Computed values

Experiment gives unstrained Ti (P63/mmc) a plasma energy of 2.52 eV (Drude fit by eye to infrared optical constants). At the r²SCAN level, hexagonal close-packed Ti (-2.4% strain applied along the [1-100] axis) shows a density of states within about 0.2 eV of the Fermi level of 0.967 states/eV per atom, a mean Fermi velocity of 3.023 10⁵ m/s, a Drude plasma energy (mean over directions) of 3.905 eV, a resistivity times mean free path, ρλ (mean over directions) of 11.87 10⁻¹⁶ Ω m², an energy relative to the unstrained cell of 4.946 meV/atom and a uniaxial stress, positive in tension of -3.577 GPa.

According to MGGAC, RbTlTe (R3m) has an electron effective mass of 0.48 electron masses.

According to PET-OMAD-S (machine-learned potential), SrAsH (P21/m) (+1.6% biaxial strain in the (010) plane) has an energy relative to the unstrained cell of 2.128 meV/atom and a mean in-plane stress, positive in tension of 0.957 GPa.

According to GAM, Cs4HgP2 (R-3m) has a formation energy of -0.15 eV per atom.

According to HSE, Fe2GaV (Fm-3m) (-2.25% biaxial strain in the (001) plane, other dimensions held) (remark: without LO-TO splitting) has a highest zone-center phonon of 361 cm⁻¹.

According to r²SCAN, Sc2MoB6 (P6/mmm, no. 191) has a formation energy of -0.83 eV per atom.

At the HSE level, ordered Mg0.4Cd0.6S (R3m, no. 160) (external pressure of 2 GPa) shows a calculated smallest direct gap of 2.803 eV.

According to r²SCAN, RbKAu2SeS (Amm2, no. 38) (-0.5% (001) biaxial strain) has an energy relative to the unstrained cell of 0.155 meV/atom and a mean in-plane stress, positive in tension of -0.165 GPa.

As measured, unstrained C (diamond, Fd-3m) has an electronic permittivity of 5.7 and a refractive index of 2.38 (295 K, at 3 GHz). As measured, unstrained C (graphite, P63/mmc) has a size of the birefringence of 0.5 (single crystal). According to r2SCAN+D4, cubic diamond (C) (+1.2% strain applied along the [111] axis) has a lowest optical phonon at the zone centre (negative if imaginary) of 1293 cm⁻¹, a mean electronic relative permittivity of 5.793, a long-wavelength refractive index (mean over directions) of 2.407 and a birefringence (extraordinary less ordinary index) of 0.034.

According to r²SCAN, HfZrCN (R3m, no. 160) has a lattice constant a of 3.264 Å, a lattice constant c of 16.02 Å, a density of 9.967 g/cm³ and a mean distance to the nearest neighbour of 2.296 Å.

Measurements on Ce2O2Te (I4/mmm) find a volume of 21.38 Å³/atom (diffraction). At the SevenNet-l3i5 (machine-learned potential) level, Ce2O2Te (P-3m1, no. 164) shows a volume of 21.3 Å³ per atom.

At the PET-MAD-S 1.6 (machine-learned potential) level, Sr3PbTe4 (Pmmm, no. 47) shows a volume of 36.8 Å³ per atom.